[r2SCAN meta-GGA] tetragonal MgCu2SnTe4 (I-4): formation energy = -0.38 eV per atom
[r2SCAN meta-GGA] rhombohedral SrNiBr6 (R-3m): formation energy = -1.16 eV per atom
[HSE06 hybrid DFT] rhombohedral In3Al2Sb2As3 (R3m): formation energy = -0.32 eV per atom
[PET-OMat-S (machine-learned potential)] rhombohedral Hg2Be3S4Se (R3m): formation energy = -0.50 eV per atom
[RPA@r2SCAN] rock-salt ScP (Fm-3m): formation energy = -1.62 eV per atom [experimental value: formation enthalpy = -343 kJ/mol (298 K, Knudsen effusion at 1767-2209 K)]
[r2SCAN meta-GGA] hexagonal Ta4Mo3 (P6/mmm): formation energy = -0.02 eV per atom
[DFT-LDA] rhombohedral SiSb2Se4 (R-3m) (remark: doubtful: it includes the strain energy of another functional's geometry): formation energy = -0.20 eV per atom
[BEEF-vdW] monoclinic V2MoTe6 (C2/m): formation energy = -0.26 eV per atom
[PET-OMAD-S (machine-learned potential)] orthorhombic CsGaH2 (Cmcm): formation energy = -0.25 eV per atom
[r2SCAN meta-GGA] trigonal CdGa2GeO6 (P-3m1) (remark: doubtful: it includes the strain energy of another functional's geometry): formation energy = -1.65 eV per atom
[PET-OMAD-S (machine-learned potential)] tetragonal B5N4Sb (I-4): formation energy = -0.23 eV per atom
[PET-MAD-S 1.6 (machine-learned potential)] PbCd4S3Se2 (C2/m): formation energy = -0.70 eV per atom